Simulation summary

monoclinic K2Na3AuO4 (potassium sodium gold oxide) (C2/m, No. 12) by DFT (r2SCAN) → unit-cell parameter a 5.753 Å, unit-cell parameter b 10.55 Å, c lattice constant 5.901 Å
chalcopyrite copper indium sulfide (I-42d, No. 122), Br(S) center, site fraction 1/16 by DFT (r2SCAN) → unit-cell parameter a 5.565 Å, c lattice constant 11.27 Å, ⟨d⟩ from the doped site to its 4 NNs 2.819 Å, per-atom volume change ΔV/V0 2.879 %
Mo2Zn9Al3 (P-3m1) by DFT (r2SCAN) → unit-cell parameter a 5.427 Å, c lattice constant 8.700 Å
HfS3 (P21/m), Te substituting for S (site 3 of 3), 1 in 24 by r2SCAN+D3(BJ) → unit-cell parameter a 5.181 Å, unit-cell parameter b 3.611 Å, c lattice constant 9.011 Å, ⟨d⟩ from the doped site to its 4 NNs 2.837 Å, per-atom volume change ΔV/V0 2.522 %
hexagonal TiNiGe (titanium nickel germanide) (P-62m, No. 189), Zn(Ni) center, 11.1% Zn doping by DFT (r2SCAN) → unit-cell parameter a 6.227 Å, c lattice constant 3.724 Å, ⟨d⟩ from the doped site to its 12 NNs 2.721 Å, per-atom volume change ΔV/V0 1.164 %
monoclinic TiNi2Te3 (titanium nickel telluride) (P21/m, No. 11), Nb(Ti) center, site fraction 1/4 by r2SCAN+rVV10 → unit-cell parameter a 7.378 Å, unit-cell parameter b 3.778 Å, c lattice constant 10.15 Å, ⟨d⟩ from the doped site to its 10 NNs 2.792 Å, per-atom volume change ΔV/V0 0.298 %
orthorhombic SrAg4Ge2 (strontium silver germanide) (Cmmm, No. 65) by DFT (r2SCAN) → unit-cell parameter a 4.443 Å, unit-cell parameter b 14.42 Å, c lattice constant 4.451 Å, density ρ 7.738 g/cm³, average nearest-neighbor distance 2.703 Å, separation of the closest pair of atoms 2.485 Å
tetragonal Ti-Ni-Al-Bi compound Ti2Ni2AlBi (I-42d, No. 122), Nb(Ti) center, site fraction 1/8 by DFT (r2SCAN) → unit-cell parameter a 5.880 Å, c lattice constant 11.76 Å, ⟨d⟩ from the doped site to its 10 NNs 2.790 Å, per-atom volume change ΔV/V0 0.417 %
orthorhombic TlTaSe3 (thallium tantalum selenide) (Pnma, No. 62) by hybrid DFT (HSE06) → unit-cell parameter a 9.818 Å, unit-cell parameter b 3.656 Å, c lattice constant 15.16 Å, density ρ 7.592 g/cm³, average nearest-neighbor distance 2.615 Å, separation of the closest pair of atoms 2.369 Å [observed: a = 9.554, b = 3.624, c = 14.727 Å (on the paper's own axes)]
rocksalt tin telluride (Fm-3m, No. 225), I(Te) center, site fraction 1/16 by DFT-PBEsol → unit-cell parameter a 6.312 Å, ⟨d⟩ from the doped site to its 6 NNs 3.265 Å, per-atom volume change ΔV/V0 0.897 %
hexagonal CaBSi (P-6m2, No. 187), C(B) center, 25% C doping by DFT (r2SCAN) → unit-cell parameter a 3.489 Å, c lattice constant 4.387 Å, ⟨d⟩ from the doped site to its 3 NNs 1.985 Å, per-atom volume change ΔV/V0 -2.852 %
monoclinic Th2NAsO (P2/m, No. 10) by DFT-PBEsol → unit-cell parameter a 6.950 Å, unit-cell parameter b 4.011 Å, c lattice constant 6.951 Å, density ρ 9.754 g/cm³, average nearest-neighbor distance 2.500 Å, lattice angle β of the conventional cell 90.06 °